Computed values

NaLaTe2 [R-3m] by r2SCAN -> a 4.639 Å, c-axis length 22.41 Å, density 4.973 g/cm3, average nearest-neighbor distance 3.252 Å
Ru5Ni [P-6m2] by r2SCAN -> a 2.689 Å, c-axis length 12.55 Å, density 11.92 g/cm3, average nearest-neighbor distance 2.589 Å, shortest bond length from Ni to its first coordination sphere 2.559 Å, longest Ni–neighbour distance in the first coordination sphere 2.689 Å
MnNi5 [P4/mmm] by r2SCAN (remark: not the ground state) -> a 2.541 Å, c-axis length 10.29 Å, density 8.709 g/cm3, average nearest-neighbor distance 2.467 Å
AlGaSb2O8 [P2], +0.5% biaxial strain in the (001) plane by r2SCAN -> a 4.524 Å, unit-cell parameter b 5.533 Å, c-axis length 4.960 Å, density 6.262 g/cm3, average nearest-neighbor distance 1.936 Å, shortest bond length from O to its first coordination sphere 1.892 Å
Heusler TiPd2Sn by r2SCAN -> a 6.426 Å, density 9.499 g/cm3, average nearest-neighbor distance 2.782 Å [experiment: a = 6.335 Å (cubic MnCu2Al-type full Heusler, 300 K, powder XRD)]
CsSrCO3F [P-6m2], -0.75% biaxial strain in the (11-20) plane by r2SCAN -> a 5.341 Å, c-axis length 4.907 Å, density 4.076 g/cm3, average nearest-neighbor distance 1.870 Å, shortest bond length from C to its first coordination sphere 1.287 Å, longest C–neighbour distance in the first coordination sphere 1.289 Å
Cs3H2F [P-3m1] by r2SCAN -> a 4.399 Å, c-axis length 10.85 Å, density 3.832 g/cm3, average nearest-neighbor distance 3.099 Å
Ta2CrIr [P4/mmm], at 4 GPa by r2SCAN -> a 3.116 Å, c-axis length 6.227 Å, density 16.64 g/cm3, average nearest-neighbor distance 2.672 Å, shortest bond length from Ta to its first coordination sphere 2.646 Å, volume strain ε_V -1.492 %